{"compound": "WGeSi", "space_group": "No. 107", "method": "DFT (PBE)", "remark": "without LO-TO splitting", "top zone-centre optical mode [cm⁻¹]": 356}
{"compound": "hafnium zirconium selenide (Hf2ZrSe6)", "space_group": "No. 162", "method": "PET-MAD-S 1.6+D3(BJ) (machine-learned potential)", "remark": "without LO-TO splitting", "top zone-centre optical mode [cm⁻¹]": 234}
{"compound": "mercury zinc telluride (HgZnTe2)", "space_group": "No. 156", "system": "using the CdZnTe2 cell parameters", "method": "MACE-MPA-0+D3(BJ) (machine-learned potential)", "remark": "without LO-TO splitting", "top zone-centre optical mode [cm⁻¹]": 168}
{"compound": "SnGe2Te3", "space_group": "P3m1", "method": "DFT (PBE)", "remark": "without LO-TO splitting", "top zone-centre optical mode [cm⁻¹]": 166}
{"compound": "zinc-blende GaAs", "space_group": "No. 216", "method": "GFN1-xTB (tight binding)", "remark": "without LO-TO splitting", "top zone-centre optical mode [cm⁻¹]": 213, "measured": "highest zone-centre phonon 269 cm⁻¹ (far-infrared ellipsometry)"}
{"compound": "sodium molybdenum sulfide (NaMoS3)", "space_group": "No. 221", "system": "external pressure of 1.5 GPa", "method": "MACE-MPA-0 (machine-learned potential)", "remark": "without LO-TO splitting", "top zone-centre optical mode [cm⁻¹]": 347}
{"compound": "rock-salt CaSe", "system": "[001]–[110] shear strain: +3.38%", "method": "DFT (PBEsol)", "remark": "without LO-TO splitting", "top zone-centre optical mode [cm⁻¹]": 184, "measured": "unstrained CaSe (Fm-3m): highest zone-centre phonon 168 cm⁻¹ (single crystal, infrared reflection)"}
{"compound": "GeSc4Te7", "space_group": "No. 164", "method": "optB88-vdW", "remark": "without LO-TO splitting", "top zone-centre optical mode [cm⁻¹]": 242}